{"formula": "RbHgI3·H2O", "sg": "Cc", "xc": "r²SCAN+rVV10", "volume [Å³ per atom]": 29.2}
{"formula": "AgCoRhF6", "sg": "P312", "xc": "r²SCAN+U", "volume [Å³ per atom]": 14.1}
{"formula": "Ba2MgPtO6", "sg": "Fm-3m", "xc": "r2SCAN meta-GGA", "volume [Å³ per atom]": 13.2}
{"formula": "CeCoSnH2", "sg": "P6_3/mmc", "xc": "r2SCAN meta-GGA", "volume [Å³ per atom]": 14.1}
{"formula": "BaFePoO6", "sg": "C2", "xc": "r²SCAN+U", "volume [Å³ per atom]": 15.8}
{"formula": "Rb2PaMoO6", "sg": "I4/mmm", "xc": "r2SCAN meta-GGA", "volume [Å³ per atom]": 14.8}
{"formula": "KPuN2", "sg": "R-3m", "xc": "r2SCAN meta-GGA", "volume [Å³ per atom]": 16.9}
{"formula": "CsPb2PdBr8", "sg": "P-1", "xc": "r²SCAN+rVV10", "volume [Å³ per atom]": 31.9}
{"formula": "Cd2CP2O6Cl2·5H2O", "sg": "P-1", "xc": "r²SCAN+rVV10", "volume [Å³ per atom]": 10.9, "measured": "volume = 11.21 Å³/atom (120 K, diffraction)"}
{"formula": "Sr2Mg6RhIr", "sg": "Fm-3m", "xc": "r2SCAN meta-GGA", "volume [Å³ per atom]": 25.8}
{"formula": "LaNiAs", "sg": "I4_1md", "xc": "r2SCAN meta-GGA", "volume [Å³ per atom]": 20.5}
{"formula": "Mg3IrPt2", "sg": "P4/mmm", "xc": "r2SCAN meta-GGA", "volume [Å³ per atom]": 15.1}
{"formula": "Sr3SnH2", "sg": "Cmcm", "xc": "r²SCAN+rVV10", "volume [Å³ per atom]": 26.7}
{"formula": "Sc3O2N", "sg": "Immm", "xc": "r2SCAN meta-GGA", "volume [Å³ per atom]": 11.1}
{"formula": "La11Ru3C18", "sg": "R-3", "xc": "r2SCAN meta-GGA", "volume [Å³ per atom]": 17.5}
{"formula": "Sc2NiS", "sg": "Cmcm", "xc": "r2SCAN meta-GGA", "volume [Å³ per atom]": 17.2}
{"formula": "HgNp2Br6", "sg": "P-31m", "xc": "r²SCAN+rVV10", "volume [Å³ per atom]": 39.9}
{"formula": "Ca3ReH7", "sg": "P6_3/mmc", "xc": "r2SCAN meta-GGA", "volume [Å³ per atom]": 12.9}
{"formula": "Ca3Pt8Ge", "sg": "R3m", "xc": "r2SCAN meta-GGA", "volume [Å³ per atom]": 18.7}
{"formula": "Ru2Si", "sg": "I4/mmm", "xc": "r2SCAN meta-GGA", "volume [Å³ per atom]": 12.8}
{"formula": "Ni8Ir2Ga", "sg": "C2/m", "xc": "r2SCAN meta-GGA", "volume [Å³ per atom]": 11.5}
{"formula": "Ba2PdPuO6", "sg": "Fm-3m", "xc": "r2SCAN meta-GGA", "volume [Å³ per atom]": 14.8}
{"formula": "Ag12GaSn3", "sg": "P4/mmm", "xc": "r2SCAN meta-GGA", "volume [Å³ per atom]": 18.4}
{"formula": "K2Ce2HfS6", "sg": "C2/m", "xc": "r²SCAN+rVV10", "volume [Å³ per atom]": 28.3}